chalcopyrite CdGeAs2 (I-42d) by PBE0 -> cell length a 5.978 Å, lattice constant c 11.306 Å [experiment: a = 5.943, c = 11.217 Å (tetragonal)]
orthorhombic EuF₃ by GGA-PBE -> cell length a 6.682 Å, lattice constant b 7.110 Å, lattice constant c 4.453 Å [experiment: a = 6.623, b = 7.018, c = 4.396 Å (293 K, X-ray diffraction, on the paper's own axes)]
2MC-Sb₅O₇I by BEEF-vdW -> cell length a 7.118 Å, lattice constant b 13.435 Å, lattice constant c 14.041 Å, angle between the a and c axes 121.46 degrees
orthorhombic CaGeO₃ perovskite by r2SCANh -> cell length a 5.265 Å, lattice constant b 7.425 Å, lattice constant c 5.245 Å [experiment: a = 5.261, b = 5.27, c = 7.447 Å (orthorhombic GdFeO3-type perovskite, single crystal, 300 K, Pbnm setting, single-crystal X-ray diffraction, on the paper's own axes)]
KCN (Pmmn) by r2SCAN-L -> cell length a 4.162 Å, lattice constant b 6.010 Å, lattice constant c 5.257 Å [experiment: a = 4.192 Å (5 K, neutron powder diffraction, on the paper's own axes)]
monoclinic CsSbS₂ (P2₁/c, monoclinic) by r2SCAN-L -> cell length a 7.879 Å, lattice constant b 9.818 Å, lattice constant c 7.077 Å, angle between the a and c axes 100.70 degrees [experiment: a = 7.715, c = 7.059 Å (structure determination, on the paper's own axes)]
hexagonal PbTaSe₂ (P6̄m2, hexagonal) by PBE0 -> cell length a 3.447 Å, lattice constant c 9.410 Å [experiment: a = 3.45, c = 9.35 Å (alpha phase, hexagonal, X-ray diffraction)]
cubic Eu₃S₄ (I4̄3d, cubic) by LAK -> cell length a 8.708 Å [experiment: a = 8.527 Å (Th3P4 type)]
hexagonal IrSi₃ (P6₃mc, hexagonal) by vdW-DF2 -> cell length a 4.891 Å, lattice constant c 6.820 Å [experiment: a = 4.35, c = 6.63 Å (hexagonal)]
L12 LuPd₃ by B3LYP -> cell length a 4.129 Å [experiment: a = 4.036 Å (diffraction)]
monoclinic CeMoO₄Cl (Pc, monoclinic) by revPBE+D3 -> cell length a 9.582 Å, lattice constant b 5.845 Å, lattice constant c 7.761 Å, angle between the a and c axes 90.10 degrees
Cu2SnS3 (Cc) by AM05 -> cell length a 6.604 Å, lattice constant b 11.439 Å, lattice constant c 6.632 Å, angle between the a and c axes 109.65 degrees [experiment: a = 6.66, b = 11.54, c = 6.66 Å (powder, XRD, on the paper's own axes)]
face-centered cubic Sr by HSE06+D3 -> cell length a 5.965 Å [experiment: a = 6.085 Å (α, cF4)]
monoclinic Pb₂Nb₂O₃(SeO₃)₄ (C2/c, monoclinic) by LAK -> cell length a 26.774 Å, lattice constant b 7.112 Å, lattice constant c 7.817 Å, angle between the a and c axes 94.59 degrees
full-Heusler Fe₂VSn by BLYP -> cell length a 6.111 Å [experiment: a = 5.959 Å (diffraction)]
orthorhombic InBr (Cmcm, orthorhombic) by MS2 -> cell length a 4.532 Å, lattice constant b 12.161 Å, lattice constant c 4.566 Å [experiment: a = 4.46, b = 12.39, c = 4.73 Å (diffraction, on the paper's own axes)]